[DFT-r2SCAN] SnAg2BaS2Se2 (space group C2): hole mass (harmonic mean over directions) = 0.420 m_e
[DFT-PBEsol] Ir4YSr (space group F-43m) (remark: doubtful): phonon-limited resistivity at 300 K = 151.1 μΩ cm
[DFT (LDA)] SrLi3 (space group Pm-3m) (remark: doubtful: the cell and its end members may not have kept one structure): energy of mixing from Sr and Li in the Fm-3m structure = 123.7 meV/atom
[DFT-PBEsol] Al2AuCuS4 (space group I-4) (remark: doubtful): mean electronic relative permittivity = 7.512, long-wavelength refractive index (mean over directions) = 2.741
[DFT-r2SCAN] BeSnP2 (space group I-42d): lattice constant a = 5.407 Å, lattice constant c = 10.88 Å, density = 3.962 g/cm³, mean distance to the nearest neighbour = 2.278 Å
[MS1] KAlO2 (potassium aluminate) (space group I-42d): formation energy = -2.70 eV per atom; vs measured: KAlO2 (Pbca): formation enthalpy -1141 kJ/mol (298 K)
[DFT-r2SCAN] Hf2W (space group I4/mmm): density of states within about 0.2 eV of the Fermi level = 1.277 states/eV per atom, mean Fermi velocity = 3.671 10⁵ m/s
[DFT-r2SCAN] NaIBr2 (space group C2/m): static dielectric constant = 7.9
[DFT-r2SCAN] Ga3InNP2As (space group Pmm2), biaxially strained by -3% in the (001) plane (remark: without LO-TO splitting): highest zone-center phonon = 570 cm⁻¹
[DFT-PBEsol] Cu2LiSi (space group Fm-3m), P = 10 GPa: volume = 10.7 Å³ per atom; vs measured: Cu2LiSi (Fm-3m) at ambient pressure: volume 12.04 Å³/atom (diffraction)
[TASK] NaCaCO3F (space group P-6m2) (remark: doubtful): hole mass (harmonic mean over directions) = 1.638 m_e
[DFT-HSE06] PbHfGe2O8 (space group P2/m), with the lattice vectors of HfSnGe2O8: theoretical band gap = 2.58 eV
[DFT-PBEsol] Ga2In3ScN6 (space group P3m1): electron effective mass = 0.12 electron masses
[PET-OMat-S+D3(BJ) (machine-learned potential)] AlHg2AgS4 (space group I-42m): elastic constant C44 = 21.65 GPa, Poisson's ratio (Hill average) = 0.380, longitudinal speed of sound in a polycrystal = 3.760 km/s, transverse speed of sound in a polycrystal = 1.652 km/s, elastic Debye temperature = 194.5 K
[DFT-r2SCAN] Mg5SrP4 (space group P-3m1): hole mass (harmonic mean over directions) = 0.363 m_e
[DFT-r2SCAN] MgP2 (space group I4_122): formation energy = -0.47 eV per atom
[DFT-r2SCAN] Mo (molybdenum): volume = 15.7 Å³ per atom; vs measured: volume 15.59 Å³/atom (diffraction)
[DFT-PBEsol] SnSrAuAgCl6 (space group R3): hole mass (harmonic mean over directions) = 2.237 m_e, highest zone-centre vibration of the computed cell = 248.5 cm⁻¹
[DFT-PBEsol] Zn2HgMgO4 (space group Pmm2): lowest optical phonon at the zone centre (negative if imaginary) = 32.11 cm⁻¹
[DFT-HSE06] Mg3V2O8 (magnesium orthovanadate) (space group Cmce), biaxially strained by -0.5% in the (001) plane: theoretical smallest direct gap = 5.126 eV, energy relative to the unstrained cell = 0.392 meV/atom, mean in-plane stress, positive in tension = -1.152 GPa; vs measured: unstrained Mg3V2O8 (Cmce): optical gap 3.85 eV (fundamental absorption boundary, optical absorption)
[PET-OMat-S (machine-learned potential)] cubic titanium carbide, uniaxial strain ε = +1.5% along [110]: energy relative to the unstrained cell = 2.634 meV/atom, uniaxial stress, positive in tension = 5.507 GPa
[DFT-HSE06] MnFe2Ga (space group Fm-3m), on the lattice of MnFe2Si: density of states within about 0.2 eV of the Fermi level = 0.704 states/eV per atom, spin polarisation near the Fermi level = -66.69 %, largest spin moment on one atom = 3.652 μB
[DFT-r2SCAN] Cs2MgPbTe4 (space group I-42m): electron effective mass = 0.48 electron masses
[PBEsol+D3(BJ)] GaAu2BS4 (space group I-4): electron effective mass = 0.13 electron masses
[DFT (LDA)] CaTiO3 (calcium titanate) (space group R-3): formation energy = -3.48 eV per atom; vs measured: CaTiO3 (Pnma): formation enthalpy -1661 kJ/mol, or -3.442 eV/atom (298 K, Kubaschewski's thermochemical tables)
[DFT-PBEsol] ScZrLa2Ge2 (space group Immm) (remark: without LO-TO splitting): highest zone-center phonon = 239 cm⁻¹
[DFT-HSE06] Y3Sb2Te (space group P-3m1): density of states within about 0.2 eV of the Fermi level = 0.275 states/eV per atom
[DFT-r2SCAN] RbVSe2 (space group I-4m2): lowest optical phonon at the zone centre (negative if imaginary) = 70.27 cm⁻¹
[r2SCAN+D3(BJ)] W2ScCuO8 (space group C2/c): volume = 11.3 Å³ per atom
[DFT-PBEsol] ScLu3Se3O4 (space group Amm2) (remark: without LO-TO splitting): highest zone-center phonon = 537 cm⁻¹
[DFT-PBEsol] Nb3MoSi2Ge2 (space group Pmm2): formation energy = -0.31 eV per atom
[PET-OMat-S (machine-learned potential)] In2AuTi (space group P4/mmm), uniaxial strain ε = -3.6% along [001]: energy relative to the unstrained cell = 5.996 meV/atom, uniaxial stress, positive in tension = -2.298 GPa